Q: What does DFT (PBEsol) give for hexagonal intermetallic LaZn2 (P6/mmm, No. 191) (under 3 GPa pressure)?
A: The unit-cell edge length a is 4.570 Å, the unit-cell edge length c is 3.384 Å, the crystal density is 7.314 g/cm3 and the ⟨d_NN⟩ is 2.804 Å.

Task: estimate the r2SCAN meta-GGA result for orthorhombic ordered Zr0.25Ti0.75N (Cmmm, No. 65) (ε_biax = -1.6% in the (001) plane).
Answer: unit-cell edge length a 6.036 Å, unit-cell edge length b 8.532 Å, unit-cell edge length c 3.104 Å, crystal density 6.044 g/cm3, ⟨d_NN⟩ 2.116 Å and shortest center-to-vertex distance in the Ti coordination polyhedron 2.078 Å

Q: What does DFT (PBE) give for GeSi6C7 (R3m)?
A: The unit-cell edge length a is 3.118 Å, the unit-cell edge length c is 53.56 Å, the crystal density is 3.592 g/cm3 and the ⟨d_NN⟩ is 1.901 Å.

Task: estimate the PBE+D3(BJ) result for 1T-SnSe2 (P-3m1) (-2% uniaxial strain along [1-100]).
Answer: unit-cell edge length a 3.788 Å, unit-cell edge length c 6.058 Å, crystal density 6.028 g/cm3, ⟨d_NN⟩ 2.708 Å, shortest center-to-vertex distance in the Sn coordination polyhedron 2.708 Å and d_max from Sn to its first coordination shell 2.731 Å
In the lab, unstrained SnSe2 (P-3m1) shows a = 3.81, c = 6.14 Å (single crystal). In the lab, unstrained SnSe2 (trigonal, P-3m1) shows a density of 6.01 g/cm³.

Q: What does DFT (PBE) give for rhombohedral TlFeO3 (thallium iron oxide) (R-3c, No. 167)?
A: The unit-cell edge length a is 5.444 Å, the unit-cell edge length c is 13.27 Å, the crystal density is 9.019 g/cm3, the ⟨d_NN⟩ is 2.033 Å, the shortest center-to-vertex distance in the O coordination polyhedron is 1.979 Å and the d_max from O to its first coordination shell is 1.979 Å.

Q: What does DFT (PBEsol) give for rhombohedral ScAlO3 (scandium aluminum oxide) (R3, No. 146)?
A: The unit-cell edge length a is 5.152 Å, the unit-cell edge length c is 13.50 Å, the crystal density is 3.852 g/cm3 and the ⟨d_NN⟩ is 1.936 Å.
Experimentally, ScAlO3 (perovskite, Pnma) has a density of 4.28 g/cm³.

Q: What does DFT (PBEsol) give for CsCl-type ScAl?
A: The unit-cell edge length a is 3.345 Å, the crystal density is 3.193 g/cm3, the ⟨d_NN⟩ is 2.897 Å, the shortest center-to-vertex distance in the Sc coordination polyhedron is 2.897 Å and the d_max from Sc to its first coordination shell is 2.897 Å.
As measured, it has a = 3.388 Å.

Q: What does DFT (PBEsol) give for orthorhombic NiCo2B (nickel cobalt boride) (Pnma, No. 62) (ε_biax = +1.5% in the (001) plane)?
A: The unit-cell edge length a is 5.231 Å, the unit-cell edge length b is 6.626 Å, the unit-cell edge length c is 4.230 Å, the crystal density is 8.488 g/cm3, the ⟨d_NN⟩ is 2.020 Å and the shortest center-to-vertex distance in the Ni coordination polyhedron is 2.014 Å.

Task: estimate the DFT-LDA result for cubic intermetallic CsAu (Pm-3m, No. 221) (under uniaxial strain of -0.75% in the [111] direction).
Answer: unit-cell edge length a 4.050 Å, crystal density 8.244 g/cm3, ⟨d_NN⟩ 3.486 Å, shortest center-to-vertex distance in the Au coordination polyhedron 3.486 Å, d_max from Au to its first coordination shell 3.515 Å and average strain perpendicular to the loading direction 0.161 %
Experimentally, unstrained CsAu (CsCl type, Pm-3m) has a density of 7.065 g/cm³. Experimentally, unstrained CsAu (Pm-3m) has a = 4.258 Å (293 K, diffraction).

Task: estimate the DFT (PBE) result for monoclinic ordered In0.5Ga0.375Al0.125N (Pm, No. 6).
Answer: unit-cell edge length a 5.875 Å, unit-cell edge length b 3.376 Å, unit-cell edge length c 11.05 Å, crystal density 6.117 g/cm3, ⟨d_NN⟩ 2.012 Å and angle between the a and c axes of the conventional cell 90.03 °

Task: estimate the DFT (PBE) result for rhombohedral InGaO3 (indium gallium oxide) (R3c, No. 161) (ε_biax = -3% in the (11-20) plane).
Answer: unit-cell edge length a 5.243 Å, unit-cell edge length c 13.62 Å, crystal density 6.961 g/cm3, ⟨d_NN⟩ 1.979 Å, shortest center-to-vertex distance in the O coordination polyhedron 1.933 Å and d_max from O to its first coordination shell 2.299 Å

Task: estimate the DFT (PBE) result for cubic intermetallic Fe4Co3Ni (Im-3m, No. 229) (under uniaxial strain of -1% in the [111] direction).
Answer: unit-cell edge length a 5.674 Å, crystal density 8.345 g/cm3, ⟨d_NN⟩ 2.436 Å, shortest center-to-vertex distance in the Fe coordination polyhedron 2.436 Å, d_max from Fe to its first coordination shell 2.464 Å and average strain perpendicular to the loading direction 0.235 %

Task: estimate the DFT (PBE) result for tetragonal WO2S (P4/mmm, No. 123).
Answer: unit-cell edge length a 3.818 Å, unit-cell edge length c 4.768 Å, crystal density 5.923 g/cm3 and ⟨d_NN⟩ 2.028 Å

Task: estimate the r2SCAN meta-GGA result for orthorhombic ordered Hf0.5Zr0.5N (Pmmn, No. 59) (ε_biax = -1% in the (001) plane).
Answer: unit-cell edge length a 3.128 Å, unit-cell edge length b 5.394 Å, unit-cell edge length c 5.507 Å, crystal density 10.64 g/cm3, ⟨d_NN⟩ 2.249 Å and shortest center-to-vertex distance in the Hf coordination polyhedron 2.238 Å

Q: What does DFT (PBE) give for rhombohedral Ga3B2P3Sb2 (R3m, No. 160) (under 4 GPa pressure)?
A: The unit-cell edge length a is 3.741 Å, the unit-cell edge length c is 47.16 Å, the crystal density is 4.944 g/cm3, the ⟨d_NN⟩ is 2.236 Å, the shortest center-to-vertex distance in the Sb coordination polyhedron is 2.269 Å and the d_max from Sb to its first coordination shell is 2.614 Å.

Q: What does DFT (PBEsol) give for orthorhombic BiF3 (bismuth fluoride) (Pnma, No. 62) (ε_biax = -1% in the (001) plane)?
A: The unit-cell edge length a is 6.687 Å, the unit-cell edge length b is 7.099 Å, the unit-cell edge length c is 4.455 Å, the crystal density is 8.353 g/cm3, the ⟨d_NN⟩ is 2.381 Å and the shortest center-to-vertex distance in the Bi coordination polyhedron is 2.377 Å.
Experimentally, BiF3 (Pnma) has a = 6.56, b = 7.017, c = 4.845 Å (powder XRD, on the paper's own axes). Experimentally, unstrained BiF3 (cubic D03 type, Fm-3m) has a density of 8.73 g/cm³.

Q: What does r2SCAN meta-GGA give for tetragonal Pb3CdTe4 (lead cadmium telluride) (P4/mmm, No. 123)?
A: The unit-cell edge length a is 4.569 Å, the unit-cell edge length c is 12.77 Å, the crystal density is 7.751 g/cm3 and the ⟨d_NN⟩ is 3.119 Å.

Task: estimate the DFT (PBE) result for orthorhombic Ga5AlAs6 (gallium aluminum arsenide) (C222, No. 21) (ε_biax = +2% in the (001) plane).
Answer: unit-cell edge length a 5.878 Å, unit-cell edge length b 17.63 Å, unit-cell edge length c 5.660 Å, crystal density 4.672 g/cm3, ⟨d_NN⟩ 2.510 Å and shortest center-to-vertex distance in the Al coordination polyhedron 2.502 Å

Q: What does PBE+D3(BJ) give for hexagonal MoReS4 (molybdenum rhenium sulfide) (P-6m2, No. 187) (under 1.5 GPa pressure)?
A: The unit-cell edge length a is 3.119 Å, the unit-cell edge length c is 11.76 Å, the crystal density is 6.876 g/cm3, the ⟨d_NN⟩ is 2.394 Å, the shortest center-to-vertex distance in the Mo coordination polyhedron is 2.393 Å and the d_max from Mo to its first coordination shell is 2.393 Å.

Q: What does r2SCAN meta-GGA give for orthorhombic ordered GaTe0.25Se0.25S0.5 (Fmm2, No. 42)?
A: The unit-cell edge length a is 6.248 Å, the unit-cell edge length b is 10.94 Å, the unit-cell edge length c is 11.55 Å, the crystal density is 4.628 g/cm3 and the ⟨d_NN⟩ is 2.530 Å.

Task: estimate the DFT (PBE) result for ilmenite-type NaNbO3.
Answer: unit-cell edge length a 5.384 Å, unit-cell edge length c 15.88 Å, crystal density 4.096 g/cm3, ⟨d_NN⟩ 1.997 Å, shortest center-to-vertex distance in the O coordination polyhedron 1.899 Å and d_max from O to its first coordination shell 1.899 Å
Experimentally, it has a = 5.343, c = 15.649 Å (time-of-flight powder neutron diffraction). Experimentally, NaNbO3 (orthorhombic, Pbcm) has a density of 4.55 g/cm³.

Task: estimate the DFT (PBE) result for orthorhombic TiSO5 (Pnma, No. 62) (ε_biax = +0.8% in the (100) plane).
Answer: unit-cell edge length a 11.14 Å, unit-cell edge length b 5.347 Å, unit-cell edge length c 6.703 Å, crystal density 2.661 g/cm3, ⟨d_NN⟩ 1.570 Å and shortest center-to-vertex distance in the S coordination polyhedron 1.467 Å
In experiments on TiSO5 (Pnma), a = 10.953, b = 5.152, c = 6.426 Å (298 K, diffraction, on the paper's own axes). In experiments on unstrained TiSO5 (orthorhombic, Pmn21), the density is 2.96 g/cm³.

Task: estimate the DFT (PBE) result for orthorhombic GeSi2O6 (C222, No. 21) (under uniaxial strain of -1% in the [001] direction).
Answer: unit-cell edge length a 5.216 Å, unit-cell edge length b 9.187 Å, unit-cell edge length c 5.667 Å, crystal density 2.749 g/cm3, ⟨d_NN⟩ 1.647 Å and average strain perpendicular to the loading direction 0.432 %

Task: estimate the DFT (PBE) result for monoclinic ZnSiO3 (C2/m, No. 12).
Answer: unit-cell edge length a 12.31 Å, unit-cell edge length b 2.855 Å, unit-cell edge length c 5.818 Å, crystal density 4.775 g/cm3, ⟨d_NN⟩ 1.776 Å and angle between the a and c axes of the conventional cell 105.7 °
Experiment gives ZnSiO3 (amorphous) a density of 3.86 g/cm³ (glass).

Q: What does r2SCAN meta-GGA give for rutile-type CoF2 (ε_biax = -3.6% in the (001) plane)?
A: The unit-cell edge length a is 4.490 Å, the unit-cell edge length c is 3.293 Å, the crystal density is 4.848 g/cm3, the ⟨d_NN⟩ is 1.946 Å, the shortest center-to-vertex distance in the Co coordination polyhedron is 1.946 Å and the d_max from Co to its first coordination shell is 2.055 Å.
In experiments on unstrained CoF2 (P42/mnm), the density is 4.43 g/cm³. In experiments on unstrained CoF2 (rutile, P42/mnm), a = 4.7, c = 3.18 Å.

Q: What does DFT (PBE) give for a sheet of WTe2?
A: The unit-cell edge length a is 3.489 Å, the unit-cell edge length b is 6.312 Å, the ⟨d_NN⟩ is 2.755 Å, the geometric thickness (center to center of the outermost atoms) is 4.180 Å, the shortest center-to-vertex distance in the Te coordination polyhedron is 2.716 Å and the d_max from Te to its first coordination shell is 2.837 Å.

Q: What does PBE+D3(BJ) give for hexagonal W2MoReS8 (tungsten molybdenum rhenium sulfide) (P-6m2, No. 187)?
A: The unit-cell edge length a is 3.154 Å, the unit-cell edge length c is 24.09 Å, the crystal density is 7.251 g/cm3, the ⟨d_NN⟩ is 2.402 Å, the shortest center-to-vertex distance in the S coordination polyhedron is 2.392 Å and the d_max from S to its first coordination shell is 2.409 Å.

Task: estimate the DFT (PBE) result for In2GaNAs2 (P3m1).
Answer: unit-cell edge length a 4.016 Å, unit-cell edge length c 10.06 Å, crystal density 5.473 g/cm3, ⟨d_NN⟩ 2.396 Å, shortest center-to-vertex distance in the Ga coordination polyhedron 2.365 Å and d_max from Ga to its first coordination shell 2.493 Å

Task: estimate the DFT (PBE) result for monoclinic HoNi8Ge3 (holmium nickel germanide) (C2/c, No. 15).
Answer: unit-cell edge length a 6.433 Å, unit-cell edge length b 13.93 Å, unit-cell edge length c 7.570 Å and angle between the a and c axes of the conventional cell 113.8 °

Task: estimate the r2SCAN meta-GGA result for monoclinic Ti7NiSi8 (titanium nickel silicide) (Pm, No. 6).
Answer: unit-cell edge length a 6.375 Å, unit-cell edge length b 3.634 Å, unit-cell edge length c 9.978 Å, crystal density 4.446 g/cm3, ⟨d_NN⟩ 2.451 Å and angle between the a and c axes of the conventional cell 92.13 °

Task: estimate the DFT (PBE) result for orthorhombic Sr2PtO2S2 (Imm2, No. 44) (under 3 GPa pressure).
Answer: unit-cell edge length a 4.073 Å, unit-cell edge length b 4.555 Å, unit-cell edge length c 14.01 Å, crystal density 5.960 g/cm3, ⟨d_NN⟩ 2.265 Å and shortest center-to-vertex distance in the O coordination polyhedron 2.032 Å

Q: What does PBE+U give for orthorhombic K2CoAlF7 (potassium cobalt aluminum fluoride) (Imma, No. 74)?
A: The unit-cell edge length a is 7.521 Å, the unit-cell edge length b is 10.51 Å and the unit-cell edge length c is 7.919 Å.